DFT results

WMo3S4Te4 in P-6m2
functional: rev-vdW-DF2
volume per atom: 21.3 Å3/atom

hexagonal delafossite YCuO2, (0001) plane strained biaxially by -1.5%
functional: DFT-PBEsol
volume per atom: 14.8 Å3/atom

Hf3SnSe8 in R-3m
functional: DFT-PBEsol
remark: doubtful: it includes the strain energy of another functional's geometry
formation enthalpy: -1.03 eV atom⁻¹

AgAlO2 in P63/mmc, [11-20]–[1-100] shear strain: +2.4%
functional: DFT-HSE06
computed smallest valence-to-conduction band gap at the same k-point: 4.176 eV
energy relative to the unstrained structure: 2.314 meV per atom
shearing stress: 2.645 GPa

CoAuCu4Sn6 in P-3m1
functional: MACE-MPA-0 (machine-learned potential)
elastic stiffness coefficient c44: 33.61 GPa
Poisson's ratio (Voigt–Reuss–Hill average): 0.344
isotropic aggregate VP: 3.619 km/s
polycrystalline transverse sound velocity: 1.764 km/s
ΘD (elastic): 218.6 K

C2As4O4Se3 in C2/c
functional: DFT (LDA)
computed energy gap: 0.55 eV

HfO2 in Pca21, [010]–[001] shear strain: +3.38%
functional: HISS+SOC
computed smallest valence-to-conduction band gap at the same k-point: 7.243 eV
experimental value: unstrained HfO2 (monoclinic, P21/c): smallest direct gap = 5.61 eV (powder, 300 K, diffuse reflectance)

CuIn2Bi in R3m, pressure: 1.5 GPa
functional: DFT-r2SCAN
volumetric change: -2.567 %

Ti2AlC in R3m
functional: DFT-PBEsol
formation enthalpy: -0.75 eV atom⁻¹

Li2InBiBr6 in R-3
functional: DFT-PBEsol
calculated density: 4.259 g/cm^3
mean nearest-neighbour distance: 2.790 Å
lattice parameter a: 6.911 Å
lattice parameter c: 23.10 Å
avg. NN distance at the Li site (6 neighbors): 2.752 Å

CdAl2SnO6 in P-3m1
functional: rev-vdW-DF2
remark: without LO-TO splitting
highest-frequency Γ mode without LO–TO splitting: 845 1/cm

Zn2SSe in Cm
functional: Stillinger-Weber (force field)
volume per atom: 21.4 Å3/atom

AuIn4P2 in C2/m, using the AuSn4P2 cell parameters
functional: DFT-HSE06
density of states within about 0.2 eV of the Fermi energy: 0.315 states/eV per atom

Pb2NiF6 in P-3m1, using the Ba2NiF6 cell parameters
functional: DFT-r2SCAN
magnetization M: 0.22 μB per atom

Hf6RhPb2 in P-62m, +2% uniaxial strain along [0001]
functional: DFT-r2SCAN
lattice parameter a: 7.954 Å
lattice parameter c: 3.560 Å
calculated density: 13.52 g/cm^3
mean nearest-neighbour distance: 2.859 Å
d_min(Hf–first shell): 2.642 Å
largest Hf–ligand distance in the first coordination shell: 3.560 Å

CdSnZn2Te4 in Ama2
functional: DFT-HSE06
computed energy gap: 0.91 eV

Co3Se2 in Cmcm
functional: PET-OMat-S (machine-learned potential)
B0: 128 GPa

GaBN2 in P-4m2, +1% uniaxial strain along [110]
functional: SCAN
remark: doubtful: the result may have an error that comes from the set-up or the analysis
electron band mass: 0.45 m_e

Ba6Mg15Mn8 in Fm-3m
functional: DFT-PBE
maximum local spin moment: 3.550 μ_B

TaRhCoPt in Pmmm, uniaxial [001] strain of +0.5%
functional: DFT-PBEsol
lattice parameter a: 3.730 Å
length of lattice vector b: 3.817 Å
lattice parameter c: 3.883 Å
calculated density: 16.16 g/cm^3
mean nearest-neighbour distance: 2.668 Å
d_min(Ta–first shell): 2.668 Å

Ba4IrSe6 in R-3c
functional: MACE-MPA-0 (machine-learned potential)
volume per atom: 31.8 Å3/atom

CaPd5AlGa in I4mm
functional: DFT-r2SCAN
density of states within about 0.2 eV of the Fermi energy: 0.343 states/eV per atom

Ca5Te4Se in C2/m
functional: SevenNet-l3i5 (machine-learned potential)
formation enthalpy: -1.71 eV atom⁻¹

Cu3In2Sb in P4/mmm
functional: DFT-r2SCAN
density of states within about 0.2 eV of the Fermi energy: 0.343 states/eV per atom